Calculated properties

When HfMoN in #6 is calculated with PET-OMat-S (machine-learned potential), the E_form is -0.87 eV per atom.
We ran DFT (PBEsol) on YP2 in P6/mmm and found that its E_form is -0.82 eV per atom.
We ran DFT (PBEsol) on ZnCdIn4Se8 in #5 (uniaxial strain ∥ [001]: -1%) and found that its mean atomic volume is 27.2 A^3/atom.
When Zr2TiGeO8 in #8 (-1.2% equibiaxial strain in (010)) is calculated with DFT (PBEsol), the strain energy E_s is 4.218 meV atom⁻¹ and the mean in-plane stress (negative in compression) is -4.153 GPa.
We ran SCAN on cubic K3Sb and found that its calculated E_g^dir is 1.301 eV. In experiments on it, the band gap is 1.4 eV (cubic, p-type).
When InBr in #221 is calculated with DFT (r2SCAN), the mean atomic volume is 31.3 A^3/atom. When InBr (Cmcm) is measured, the volume is 32.67 Å³/atom (diffraction).
We ran DFT (PBEsol) on Pb2SnTiO6 in #123 (remark: doubtful: it includes the strain energy of another functional's geometry) and found that its E_form is -1.88 eV per atom.
When Sr2MnCoO6 in #123 (-0.5% equibiaxial strain in (110)) is calculated with DFT (PBE), the unit-cell edge length a is 3.804 angstrom, the cell parameter along the c axis is 7.750 angstrom, the crystal density is 5.703 g/cm³, the ⟨d_NN⟩ is 2.059 angstrom, the distance from oxygen to the closest atom in its first coordination shell is 1.902 angstrom and the longest O bond length in the first coordination shell is 1.963 angstrom.
We ran DFT (PBEsol) on NaLaZr2O6 in #44 and found that its unit-cell edge length a is 5.784 angstrom, its lattice parameter b is 8.059 angstrom, its cell parameter along the c axis is 5.732 angstrom, its crystal density is 5.473 g/cm³, its ⟨d_NN⟩ is 2.140 angstrom and its distance from zirconium to the closest atom in its first coordination shell is 2.070 angstrom.
When K4GeCS6 in P-62m is calculated with PET-MAD-S 1.6 (machine-learned potential) (remark: without LO-TO splitting), the top zone-centre optical mode is 903 cm^-1.
We ran RPBE on Au2ZnSnS4 in #121 and found that its calculated band gap E_g is 0.00 eV.
We ran DFT (r2SCAN) on Sc2InAl3N6 in #8 (-4.5% (001) biaxial strain, out-of-plane dimension fixed) and found that its ⟨d_NN⟩ is 2.013 angstrom, its distance from nitrogen to the closest atom in its first coordination shell is 1.947 angstrom and its longest N bond length in the first coordination shell is 2.379 angstrom.